Calculated properties

Task: estimate the DFT-PBE result for IrRu$_3$ (Pmm2) (biaxially strained by +3% in the (001) plane).
Answer: electronic density of states near the Fermi level (within about 0.2 eV) 0.931 states/eV per atom, total energy per atom referenced to zero strain 48.39 meV/atom and mean in-plane stress σ$_∥$ (positive = tensile) 17.64 GPa

Q: What does DFT-PBE give for rock-salt TiC (Fm-3m)?
A: The electronic density of states near the Fermi level (within about 0.2 eV) is 0.145 states/eV per atom, the Voigt–Reuss–Hill shear modulus is 179.4 GPa, the Young's modulus E in the Hill approximation is 435.6 GPa, the elastic stiffness c11 is 515.0 GPa, the elastic stiffness c12 is 123.2 GPa and the elastic stiffness c44 is 169.2 GPa.
Experimentally, TiC (Fm-3m) has a shear modulus of 182 GPa (cubic, 293 K, polycrystal average from single-crystal data), a Young's modulus of 462 GPa (5% porosity), a C11 of 500 GPa, a C12 of 113 GPa (cubic, single crystal, 298 K) and a C44 of 175 GPa (NaCl structure).